| compound | space group | method | calculated band gap [eV] | experiment |
|---|---|---|---|---|
| YIn5O9 | Cm | HSE06 | 2.70 | - |
| Cu3VS4 | P-43m | TM | 0.00 | band gap 1.55 eV (powder, optical spectroscopy) |